DFT results

PBEsol predicts that orthorhombic RbO2Cl (Cmcm) ((001) in-plane biaxial strain of +1%) (remark: without LO-TO splitting) has a highest zone-center phonon of 823 cm⁻¹.
HSE06 gives Rb2Cu2HfS4 (C222) (+1.5% uniaxial strain along [001]) a lattice constant a of 5.756 Å, a lattice constant b of 13.46 Å, a lattice constant c of 5.852 Å, a density of 4.431 g/cm³, a mean distance to the nearest neighbour of 2.643 Å and a shortest distance from Hf to its first shell of neighbours of 2.380 Å.
PBEsol predicts that tetragonal RbMg4Sb3 (P4/mmm) (remark: without LO-TO splitting) has a highest zone-center phonon of 273 cm⁻¹.
PET-OMAD-S (machine-learned potential) predicts that SnSi2Ge2 (Cm) (at 1.5 GPa) has a volume of 23.1 Å³ per atom.
HSE06 gives MgSc2Zr (P4/mmm) a bulk modulus of 60 GPa.
PBEsol predicts that tetragonal K2CdSiSe4 (I-42m) (remark: doubtful) has a hole mass (harmonic mean over directions) of 1.180 m_e.
PBEsol predicts that monoclinic Sr2LaNbO6 (C2/m) has a formation energy of -3.13 eV per atom.
HSE06 predicts that trigonal CrHfAs2 (P-3m1) (+2% biaxial strain in (0001), no Poisson relaxation) has a calculated band gap of 0.00 eV.
PBEsol gives orthorhombic Ir2In2B (Immm) (under an applied pressure of 3 GPa) a density of states within about 0.2 eV of the Fermi level of 0.319 states/eV per atom.
BEEF-vdW predicts that trigonal BaTiP2O8 (P-3m1) has a formation energy of -2.78 eV per atom.
r²SCAN predicts that monoclinic Sc2AlN3 (P2/m) has a bulk modulus of 223 GPa.
In the lab, Ta3Sb (Pm-3n) shows a volume of 18.24 Å³/atom (diffraction). OFR2 predicts that A15 Ta3Sb has a volume of 18.1 Å³ per atom.
PET-MAD-S 1.6 (machine-learned potential) predicts that monoclinic Ba3MoO6 (C2/m) ((010) in-plane biaxial strain of -1%) has an energy relative to the unstrained cell of 1.763 meV/atom and a mean in-plane stress, positive in tension of -1.721 GPa.
HSE06 predicts that monoclinic Rb2OsO2F4 (C2/m) ([010]–[100] shear strain: +1.5%) has a calculated band gap of 3.18 eV.
PBEsol predicts that rhombohedral InGaAsSb (R3m) has a formation energy of -0.13 eV per atom.
PBEsol predicts that wolframite indium tantalate (P2/c) has a lowest optical phonon at the zone centre (negative if imaginary) of 105.1 cm⁻¹, a mean lattice thermal conductivity at 300 K of 11.59 W/(m K) and a mean lattice thermal conductivity at 300 K with a single isotope of each element of 11.59 W/(m K).